compound & symmetry & system & observed & functional & volume per atom [A^3/atom] \\
\hline
intermetallic MgNiPt$_{4}$Zn$_{4}$ & No. 83 & - & - & r2SCAN & 14 \\
MgAgAs-type ScAuSn & - & - & volume = 22.04 Å³/atom (diffraction) & r2SCAN & 23 \\
platinum indium germanide (Pt$_{4}$In$_{3}$Ge$_{4}$) & No. 166 & - & - & LDA & 19 \\
InGa3S5 & P1 & - & - & r2SCAN+rVV10 & 23 \\
LaW4B4 & P42/n & - & - & r2SCAN & 14 \\
titanium tin oxide (TiSn$_{2}$O$_{4}$) & No. 135 & - & - & r2SCAN & 15 \\
lithium rhodium niobium oxide (Li$_{59}$RhNb$_{12}$O$_{60}$) & No. 10 & - & - & r2SCAN & 10 \\
triclinic ThMn$_7$Ag$_8$F$_{48}$ & #1 & - & - & r2SCAN+U & 13 \\
strontium ruthenium silicide (SrRuSi) & No. 198 & - & - & r2SCAN & 23 \\
Cd4 In1 Li8 Sb1 Sn2 Te16 & No. 6 & spin polarization neglected & - & r2SCAN+rVV10 & 32 \\
Cu2 Mg1 S1 Se3 Si1 & No. 8 & - & - & r2SCANh & 21 \\
Cu16Al16Si4O41 & Cm & - & - & r2SCAN+U+rVV10 & 10 \\
O32 Sr16 Te1 Zr7 & No. 1 & - & - & r2SCAN0 & 15 \\
intermetallic YMgSn & No. 139 & - & - & r2SCAN & 26 \\
intermetallic InGa$_{3}$ & No. 122 & - & - & r2SCAN+rVV10 & 20 \\
RuVO2F6 & Amm2 & - & - & r2SCAN+rVV10 & 12 \\
O7 S2 Si4 & No. 5 & - & - & r2SCAN & 16 \\
C3 N3 Ta5 & No. 12 & - & - & r2SCAN & 11 \\
zirconium tin oxide (ZrSn$_{2}$O$_{6}$) & No. 162 & - & - & HSE06 & 12 \\
Ba2 Li1 Mg4 O24 P4 Tl1 W2 & No. 12 & - & - & r2SCAN+rVV10 & 13 \\
intermetallic Zr$_{5}$ZnSn$_{3}$ & No. 62 & - & - & r2SCAN & 22 \\
hafnium cobalt silicide (Hf$_{4}$Co$_{7}$Si$_{4}$) & No. 215 & - & - & r2SCAN & 13 \\
magnesium zinc scandium selenide (Mg$_{3}$ZnSc$_{8}$Se$_{16}$) & No. 160 & - & - & r2SCAN+rVV10 & 24 \\
CaY3Si8CN13 & P3 & - & - & r2SCAN & 12 \\
Al5 Bi1 La12 Mg3 Se27 & No. 143 & - & - & r2SCAN & 27 \\
Ge3 O24 Se8 Sn1 & No. 2 & - & - & r2SCAN+rVV10 & 14 \\
Hf2Zr2C3Bi2 & P-3m1 & - & - & PBEsol & 18 \\
intermetallic W$_{23}$Sn$_{3}$Bi$_{3}$ & No. 28 & - & - & r2SCAN+rVV10 & 19 \\
Li2TeO4 & R-3c & - & Li2TeO4 (P4122): volume = 10.82 Å³/atom (diffraction) & r2SCAN & 11 \\
ZnMo2O4 & C2/m & - & - & r2SCAN+U & 13 \\
lithium holmium scandium telluride (Li$_{4}$Ho$_{3}$ScTe$_{8}$) & No. 166 & - & - & r2SCAN+rVV10 & 27 \\
Bi1 S3 Si1 & No. 148 & - & - & rev-vdW-DF2 & 24 \\